When unstrained FeGe (B35-type hexagonal kagome (CoSn type), P6/mmm) is measured, the ordered moment is 1.5 μB (single crystal, for Fe, neutron scattering). When hexagonal FeGe (space group P6/mmm) (+2.4% uniaxial strain along [11-20]) is calculated with AM05, the electronic density of states near the Fermi level (within about 0.2 eV) is 0.889 states/eV per atom, the degree of spin polarisation around E_F is -60.43 % and the largest single-site spin moment (m_max) is 1.485 μB.
We ran r2SCAN+rVV10 on MoZr2Se3Te3 (space group P3m1) and found that its volume per atom is 26.1 A^3/atom.